- Ta$_2$ZrC$_3$(010) surface [Immm]: r2SCAN surface energy γ 1.70 J/m2
- MgLi$_2$GeO$_4$ [Pc]: HSE06 theoretical lowest direct bandgap 5.90 eV, theoretical band-gap energy (incl. SOC) 5.90 eV [experimental value: MgLi2GeO4 (orthorhombic Pmn2_1, Pmn21): band gap 5.47 eV (powder, 300 K, diffuse reflectance spectroscopy)]